Simulation summary

Within r²SCAN+rVV10, the (0001) facet of Cs2La2S3 (P-6m2, No. 187) is found to have an E_vac − EF of 2.0 eV.
Within r²SCAN+rVV10, the (10-12) surface of CeThO4 (P-3m1) is found to have an E_surf of 1.2 J/m^2.
Cs2ScInF6 (Fm-3m) was studied in DFT-r2SCAN, where its bulk modulus K equals 38 GPa.
CaPbI4 (C2/m, No. 12) was studied in r²SCAN+U, scaled to measurement, where its Mn²⁺ emission energy (r2SCAN+U) equals 1.92 eV.
VReO6 (R3, No. 146) was studied in r²SCAN+U, where its calculated band gap equals 2.4 eV.
Li2ZnSnSe2S2 (P2_1, No. 4) was studied in DFT-r2SCAN, where its calculated band gap equals 2.3 eV.
Within DFT-HSE06, Li17EuTa18O35N (Cm) is found to have a calculated band gap of 2.0 eV.
Ag3AuSiO4 (P-1, No. 2) was studied in DFT-r2SCAN, where its ΔEf equals -1.1 eV per atom.
Within DFT-r2SCAN, Be3Hf2O7 (P-42_1m, No. 113) is found to have a ΔEf of -3.3 eV per atom.
Within r²SCAN+U, the point defect V(O)^× in Ac2CoHfO6 (P2_1/c, No. 14) is found to have a change in total supercell magnetisation on introducing a vacancy of 0.00 μB.
Within r²SCAN+U, La2CoTiO6 (P21/c) is found to have a maximum magnetic moment on an individual atom of 2.61 μB, a μ0M of 0.00 T and a lowest energy among non-FM spin configurations, referenced to FM of -4 meV per magnetic atom. When it is measured, the ordered moment is 2.88 μB (for Co, 1.5 K, neutron powder diffraction).
Within HSEsol, RbTh2P3 (P-3m1, No. 164) is found to have a volume per atom of 29 Å3/atom.